Computed values

vdW-DF-cx run on NaSH (P4/nmm) finished: average volume per atom = 20.0 A^3/atom
r²SCAN+rVV10 run on CeNI (P4/nmm) finished: average volume per atom = 24.5 A^3/atom
r2SCAN run on Th2Ni2InBi (R3m) finished: average volume per atom = 24.1 A^3/atom
r2SCAN run on Ba2MgTaO6 (Fm-3m) finished: average volume per atom = 13.8 A^3/atom
r²SCAN+rVV10 run on SnBNSe (P2_1) finished: average volume per atom = 20.3 A^3/atom
r²SCAN+rVV10 run on In2AlS4 (Imma) finished: average volume per atom = 21.4 A^3/atom
r²SCAN+U run on cubic HfV2O7 (Pa-3) finished: average volume per atom = 17.5 A^3/atom [observed: volume 16.77 Å³/atom (diffraction)]
r²SCAN+U run on ZnNiMnF6 (P42nm) finished: average volume per atom = 11.9 A^3/atom
r²SCAN+rVV10 run on ScZrTi (P-6m2) finished: average volume per atom = 21.0 A^3/atom
r2SCAN run on MnP-type NiSi (Pnma) finished: average volume per atom = 11.9 A^3/atom [observed: volume 12.09 Å³/atom (diffraction)]
r2SCAN run on Sc3CCl3 (I4_132) finished: average volume per atom = 17.9 A^3/atom
r2SCAN run on cyanospinel K2Zn(CN)4 finished: average volume per atom = 22.2 A^3/atom [observed: volume 22.41 Å³/atom (diffraction)]
r²SCAN+U run on AlV7O16 (C2/c) finished: average volume per atom = 9.8 A^3/atom
HSE06+D3 run on Cd2GeSiP4 (I-4) finished: average volume per atom = 21.0 A^3/atom
r2SCAN run on Ti2NbH7 (P-3m1) finished: average volume per atom = 6.7 A^3/atom
r2SCAN run on TlI-type AgCl (Cmcm) finished: average volume per atom = 20.4 A^3/atom [observed: AgCl (Fm-3m): volume 21.33 Å³/atom (diffraction)]